brannerite-type zinc metavanadate by HSE06 => calculated energy gap 3.67 eV; vs observed: band gap = 2.09 eV (powder, diffuse reflectance)
lanthanum gallium selenide LaGaSe2 (R-3m) by HSE06 => calculated energy gap 1.40 eV
wurtz-stannite Cu2CdSiSe4 by DD-r²SCANH with spin-orbit coupling => calculated energy gap 1.57 eV
Zr3Pt3Sb4 (I-43d) by HSE06 with spin-orbit coupling => calculated energy gap 1.03 eV
Sc15In16SbO48 (R3), no spin by r²SCANh => calculated energy gap 2.67 eV
cesium tin oxide Cs2Sn2O3 (Pnma) by HSE06 => calculated energy gap 3.41 eV
BaAgTeF (P4/nmm) by HSE06 => calculated energy gap 2.51 eV
RbErTe4 (P4/nbm) by HSE06 (remark: 4f levels left out) => calculated energy gap 0.66 eV
Cd4ZnS5 (P63mc) by DD-r²SCANH with spin-orbit coupling => calculated energy gap 2.77 eV
barium phosphide BaP2 (P2_1/c) by G0W0 with spin-orbit coupling => calculated energy gap 1.32 eV
indium aluminum phosphide In2AlP3 (Cc) by r²SCAN+rVV10 => calculated energy gap 1.89 eV
indium gallium telluride InGaTe3 (Cc), start: r²SCAN by GW (G₀W₀@r²SCAN) => calculated energy gap 1.62 eV
Zr4O5N2 (I4cm) by r2SCAN => calculated energy gap 2.76 eV
gallium aluminum arsenide Ga7AlAs8 (F-43m) by HSE06+D3 => calculated energy gap 1.72 eV
strontium copper silicide SrCu3Si2 (Cmcm) by r2SCAN => calculated energy gap 0.00 eV
BiSb3Te6 (R-3m) by HSE06 => calculated energy gap 0.52 eV; vs observed: BiSb3Te6 (alloy, R-3m): band gap = 0.17 eV (FTIR absorption edge)
magnesium zirconium nitride MgZr5N6 (C2/m) by HSE06 => calculated energy gap 0.00 eV
Sb4As3Te (Pm) by r²SCAN+rVV10 => calculated energy gap 0.00 eV
stannite-type copper zinc silicon selenide by HSE06 => calculated energy gap 1.61 eV; vs observed: Cu2ZnSiSe4 (wurtz-stannite, Pmn21): band gap = 2.2 eV (300 K, indirect)
aragonite calcium carbonate (Pnma) by HSE06 => calculated energy gap 6.21 eV
Cu16AlB15Se32 (I-4) by r²SCANh => calculated energy gap 2.35 eV
Sr2SiS4 (P21) by DD-RSH-CAM with spin-orbit coupling => calculated energy gap 4.79 eV; vs observed: Sr2SiS4 (monoclinic P21/m): band gap = 4.35 eV (powder, diffuse reflectance)
NaBa2IO6 (Fm-3m) by r2SCAN => calculated energy gap 3.33 eV
C4H4N8 (P2_1/c) by r2SCAN => calculated energy gap 2.95 eV